Calculated properties

formula; space group; case; method; remark; result; experimental value
GeBi2Te4; R-3m, no. 166; -1.2% strain applied along the [11-20] axis; rVV10; -; mean atomic volume 33.8 Å^3/atom; unstrained GeBi2Te4 (R-3m): volume = 29.61 Å³/atom (diffraction)
filled β-cristobalite-type CsTaN2; Fd-3m; -; PET-OMat-S (machine-learned potential); -; mean atomic volume 22.5 Å^3/atom; -
Cu6Ti2B; Fm-3m, no. 225; -; PBEsol; -; mean atomic volume 12.1 Å^3/atom; -
Rb4IrS4; C2/m; -; PBEsol; not the ground state; "mean density of states in a window of roughly ±0.2 eV centred on E_F 0.438 states/eV per atom; spin polarisation in the vicinity of the Fermi level -84.78 %; Hill shear modulus 9.01 GPa; modulus of elasticity (Hill average) 23.39 GPa; largest single-site spin moment (m_max) 1.224 Bohr magnetons; VRH Poisson's ratio 0.298"; -
HgZn2S2Te; Imm2, no. 44; -; HSE06; -; computed minimum direct band gap 1.108 eV; -
CaLaIr4As4; P4/mmm; +4.5% biaxial strain in the (001) plane, other dimensions held; EV93; -; mean density of states in a window of roughly ±0.2 eV centred on E_F 0.661 states/eV per atom; -
Na2GeMoN4; I-4; -; mBJ+SOC; -; computed minimum direct band gap 2.678 eV; -
InVF3; Pm-3m, no. 221; -; r2SCAN; -; net magnetization 0.00 Bohr magnetons per atom; -